TiAl2 (space group No. 63) by PBE → DOS within ~0.2 eV of E_F 0.710 states/eV per atom
MoWO6 (space group No. 99), vanadium substitutional on tungsten, sublattice concentration 1/4 by r2SCAN (remark: doubtful) → net spin magnetisation per cell 0.111 μ_B, maximum atom-resolved spin moment 0.013 μ_B
PdPt (space group P4/nmm), (100) surface, 4.1 Å film by r2SCAN → DOS within ~0.2 eV of E_F 2.283 states/eV per atom
Al2NP (space group R3m), (11-20) surface, 5.2 Å film by PBEsol → ionisation energy 5.24 eV
Si3Ge (space group No. 5) by r2SCAN → mean atomic volume 18.9 Å3/atom
TaMoSe3Te (space group No. 156), bismuth substitutional on tellurium, sublattice concentration 1/4 by PBE+D3(BJ) → lattice constant a 3.349 Å, c lattice constant 13.21 Å, average bond length at the dopant site (3 nearest neighbors) 3.041 Å, per-atom volume change ΔV/V_0 -0.717 %
Y2GaInN4 (space group No. 166), (11-20) face, 8.4 Å thick layer by r2SCAN → surface energy per unit area 1.87 J m-2
cubic tantalum carbide, (001) face, 17.9 Å thick layer by PBEsol (remark: doubtful: it includes the strain energy of another functional's geometry) → surface energy per unit area 1.85 J m-2 [measured: TaC (phase not stated): mean surface energy 1.29 J/m² (1373 K)]
rutile tin dioxide by PBE → mean atomic volume 12.5 Å3/atom [measured: volume 11.97 Å³/atom (diffraction)]
InGa2Al3Sb6 (space group P31m), (10-10) surface, 20.0 Å film by PBE → ionisation energy 4.62 eV
ZrTiSi4 (space group No. 22), (110) face, 4.3 Å thick layer by PBE → E_vac − E_F 3.56 eV
CuAu-ordered InGaSb2 (space group P-4m2), neutral Sb vacancy, 32-atom cell by PBE → average outward displacement of the defect's nearest neighbors -0.085 Å, largest displacement of a host atom 0.709 Å
In4YGaAl6N12 (space group No. 1), neutral nitrogen-site vacancy (site 8 of 12), supercell size: 24 atoms by PBEsol → average outward displacement of the defect's nearest neighbors 0.048 Å, largest displacement of a host atom 0.144 Å
AuCu3 (space group No. 187) by PW91 → DOS within ~0.4 eV of E_F 0.320 states/eV per atom
Si3C (space group No. 31) by PW91 (remark: doubtful: it includes the strain energy of another functional's geometry) → E_form 0.14 eV/atom
HfZrN2 (space group P4/mmm) by PBE → K_0 260 GPa
Hf3CN2 (space group No. 164), lead substitutional on hafnium (site 2 of 3), Pb doping level: 16.7% by r2SCAN → lattice constant a 3.265 Å, c lattice constant 17.20 Å, average bond length at the dopant site (6 nearest neighbors) 2.868 Å, per-atom volume change ΔV/V_0 11.98 %
TiSn2S6 (space group C2/m) by PET-OMat-S+D3(BJ) (machine-learned potential) → Voigt–Reuss–Hill shear modulus 23.43 GPa, Young's modulus (Voigt–Reuss–Hill average) 58.72 GPa, polycrystalline Poisson's ratio ν (Hill average) 0.253
SrCaBr2Cl2 (space group No. 160) by rev-vdW-DF2 (remark: doubtful: the cell and its end members may not have kept one structure) → E_mix (ref. SrCaCl4 and SrCaBr4, both R-3m) 17.04 meV per atom
In5GaTe2Se4 (space group P3m1), neutral Ga-on-Te antisite (site 2 of 2), 36-atom cell, from the pure elements by PBE+D3 (remark: doubtful: it includes the strain energy of another functional's geometry) → formation energy E_f 1.70 eV
Pb4SSeTe2 (space group No. 2), neutral selenium-on-lead antisite defect (next to 1 S, 2 Se and 3 Te), supercell size: 32 atoms by HSE06 → calculated largest energy gap near the Fermi level 0.857 eV, calculated electronic gap between occupied and empty levels 0.857 eV
α-cristobalite-like carbon dioxide by MACE-MPA-0 (machine-learned potential) → mean atomic volume 8.0 Å3/atom [measured: CO2 (Pa-3): volume 14.82 Å³/atom (150 K, diffraction)]
SnPtSe4, sheet by HSE06 (remark: doubtful: this k-mesh is coarse for a metal) → ionisation energy 6.09 eV
CdZn4SSe4 (space group No. 44), (100) face, 4.1 Å thick layer by PBE → surface energy per unit area 0.24 J m-2
Ru2PAs (space group No. 31), (100) face, 9.6 Å thick layer by PBEsol → E_vac − E_F 4.94 eV
WMoC2 (space group No. 187), (11-20) face, 5.8 Å thick layer by r2SCAN → E_vac − E_F 4.49 eV
ZnSn3O4 (space group No. 107), sheet, N = 3 layers by PBE+D3(BJ)+U → calculated electronic band gap 1.33 eV
GaAlS3 (space group No. 161), neutral sulfur-site vacancy, 40-atom supercell, elemental reference states by PBEsol → formation energy E_f 2.59 eV
Si7C (space group P-43m), neutral Cu interstitial, 32-atom cell by PBEsol (remark: doubtful) → DOS within ~0.4 eV of E_F 0.159 states/eV per atom
In5P3As2 (space group No. 160), (11-20) face, 8.4 Å thick layer by rev-vdW-DF2 (remark: doubtful: it includes the strain energy of another functional's geometry) → surface energy per unit area 0.65 J m-2
HfSeTe (space group No. 156) by LDA → DOS within ~0.2 eV of E_F 0.249 states/eV per atom, average electron speed at the Fermi level 4.688 10⁵ m/s
HfVPt5NiSi8 (space group Pm) by PBEsol → DOS within ~0.4 eV of E_F 0.424 states/eV per atom, E_mix (ref. Hf2Pt5NiSi8 and V2Pt5NiSi8, both Pm) -16.28 meV per atom